Computed values

formula, space group, case, functional, remark, result, observed
Al2B3N5, #119, -, mBJ, -, computed widest gap near the Fermi level 4.061 eV; computed gap between filled and empty levels 4.061 eV, -
BaSrNCl, #160, "strontium-site lead (PbSr), 1 in 7", DFT-PBEsol, -, computed widest gap near the Fermi level 1.518 eV; computed gap between filled and empty levels 1.518 eV, -
chalcopyrite silver aluminium telluride, -, "silver-site indium (InAg), 1 in 8", DD-r²SCANH, -, computed widest gap near the Fermi level 0.661 eV; computed gap between filled and empty levels 0.604 eV, "undoped AgAlTe2 (chalcopyrite, I-42d): band gap = 2.35 eV"
Ga4PAs3, #6, -, evGW0@PBEsol, -, computed widest gap near the Fermi level 1.532 eV; computed gap between filled and empty levels 1.532 eV, "Ga4PAs3 (alloy, F-43m): band gap = 1.72 eV (film, photoluminescence)"
beta-NiB4O7, -, "boron-site germanium (GeB) (site 2 of 2), 12.5% Ge", PBE0-1/3, doubtful, computed widest gap near the Fermi level 2.245 eV; computed gap between filled and empty levels 2.245 eV, -
MgMnO2, #11, -, r²SCAN+rVV10, -, computed widest gap near the Fermi level 2.345 eV; computed gap between filled and empty levels 2.345 eV, -
Pb2CdSnSe4, #10, "neutral selenium-on-cadmium antisite defect (SeCd), 32-atom cell", DFT-HSE06, -, computed widest gap near the Fermi level 0.406 eV; computed gap between filled and empty levels 0.406 eV, -
PtS2O8, #12, -, DFT-PBEsol, -, computed widest gap near the Fermi level 1.745 eV; computed gap between filled and empty levels 1.745 eV, -
tetragonal zircon BiVO4, I41/amd, "Cr substituting for V, 1 in 6", DFT-HSE06, -, computed widest gap near the Fermi level 2.066 eV; computed gap between filled and empty levels 2.066 eV; net spin moment of the cell 1 μB; largest spin moment on one atom 0.835 μB, -
InAl3B2As6, P1, "Zn substituting for B (site 1 of 2), 1 in 8", r²SCAN+rVV10, -, computed widest gap near the Fermi level 0.477 eV; computed gap between filled and empty levels 0.000 eV, -
Mo5S6Se4, #8, -, r²SCAN+D3(BJ), -, computed widest gap near the Fermi level 0.992 eV; computed gap between filled and empty levels 0.992 eV, -
NaCuMnSe2, #8, -, DFT-HSE06, -, computed widest gap near the Fermi level 1.827 eV; computed gap between filled and empty levels 1.827 eV; largest spin moment on one atom 4.319 μB, -
Hf4SSe7, #6, "neutral selenium vacancy (VSe) (site 3 of 7), 24-atom cell", r²SCAN+D3(BJ)-ATM, "doubtful: the moment doesn't fit the electron count, so bands are partly filled on this k-mesh", computed widest gap near the Fermi level 0.260 eV; computed gap between filled and empty levels 0.000 eV, -
magnesium dicarbide (MgC2), #136, "magnesium-site indium (InMg), 1 in 16", DFT-r2SCAN, doubtful: the cell's symmetry or starting geometry may have kept it from a lower structure, computed widest gap near the Fermi level 2.811 eV; computed gap between filled and empty levels 0.000 eV, -
Mn2FeTaO6, R3, "Ag substituting for Mn (site 1 of 2), 1 in 8", DFT-HSE06, -, computed widest gap near the Fermi level 1.328 eV; computed gap between filled and empty levels 0.000 eV; net spin moment of the cell 16 μB; largest spin moment on one atom 4.549 μB, -
Ruddlesden-Popper SrGd2Al2O7, -, -, DD-PBE0, -, computed widest gap near the Fermi level 5.666 eV; computed gap between filled and empty levels 5.666 eV; largest spin moment on one atom 6.922 μB, -
InGa3N4, #25, -, MS2, -, computed widest gap near the Fermi level 0.884 eV; computed gap between filled and empty levels 0.884 eV, "In0.25Ga0.75N (alloy, wurtzite, P63mc): band gap = 2.71 eV (film, spectroscopic ellipsometry)"
orthorhombic strontium hafnium oxide, #62, "hafnium-site manganese (MnHf), 1 in 8", r²SCAN+rVV10, -, computed widest gap near the Fermi level 2.310 eV; computed gap between filled and empty levels 2.310 eV, "SrHfO3 (Pnma): band gap = 6.1 eV (film, spectroscopic ellipsometry)"
SrAlNbO5, #15, "niobium-site tantalum (TaNb), 1 in 4", DD-RSH-CAM, -, computed widest gap near the Fermi level 6.376 eV; computed gap between filled and empty levels 6.376 eV, -
ZnIn2S2Se2, #1, -, DD-RSH-CAM, -, computed widest gap near the Fermi level 2.583 eV; computed gap between filled and empty levels 2.583 eV, -
Ag2ZnSnS3Te, P1, "Se substituting for S (site 2 of 2), 1 in 15", r²SCAN50, -, computed widest gap near the Fermi level 3.438 eV; computed gap between filled and empty levels 3.438 eV, -
Sr3Sc2O5Te, #123, "oxygen-site phosphorus (PO) (4-fold site), 20% P", MGGAC, -, computed widest gap near the Fermi level 1.210 eV; computed gap between filled and empty levels 0.000 eV, -
Sr4GeTeI2, P2/m, "P substituting for Ge, 1 in 4", rev-vdW-DF2, -, computed widest gap near the Fermi level 0.238 eV; computed gap between filled and empty levels 0.000 eV, -
CaZrV2O8, I-4m2, -, DFT-HSE06, -, computed widest gap near the Fermi level 4.067 eV; computed gap between filled and empty levels 4.067 eV, -
ZrGeSiN4, #24, "neutral lithium at an interstitial site (Li_i), 28-atom cell", DFT-HSE06, -, computed widest gap near the Fermi level 3.463 eV; computed gap between filled and empty levels 0.000 eV, -
rhombohedral bismuth triselenide, #166, "bismuth-site beryllium (BeBi), 1 in 14", HSE06+D3(BJ), -, computed widest gap near the Fermi level 1.150 eV; computed gap between filled and empty levels 0.000 eV, "undoped Bi2Se3 (tetradymite type, R-3m): band gap = 0.28 eV"
HfSnO4, #113, "tin-site germanium (GeSn), 1 in 4", RS-DDH, -, computed widest gap near the Fermi level 4.991 eV; computed gap between filled and empty levels 4.991 eV, -
2H-MoSe2, P63/mmc, "V substituting for Mo, 25% V", HSE06+D3(BJ), doubtful, computed widest gap near the Fermi level 0.376 eV, "undoped MoSe2 (2H, P63/mmc): band gap = 1.1 eV (bulk, indirect)"
MgMn2Cl6, C2/m, -, DFT-HSE06, not the ground state, computed widest gap near the Fermi level 4.655 eV; computed gap between filled and empty levels 4.655 eV; largest spin moment on one atom 4.612 μB, -
Sr2CN2F2, #164, "fluorine-site sulfur (SF), 1 in 8", DFT-HSE06, -, computed widest gap near the Fermi level 3.642 eV; computed gap between filled and empty levels 0.764 eV; net spin moment of the cell 1 μB; largest spin moment on one atom 0.425 μB, -
LiZrPdIn, F-43m, -, DFT-r2SCAN, -, computed widest gap near the Fermi level 0.693 eV; computed gap between filled and empty levels 0.693 eV, -
Sr2SiS4, #40, -, mBJ, -, computed widest gap near the Fermi level 4.362 eV; computed gap between filled and empty levels 4.362 eV, "Sr2SiS4 (monoclinic P21/m): band gap = 4.35 eV (powder, diffuse reflectance)"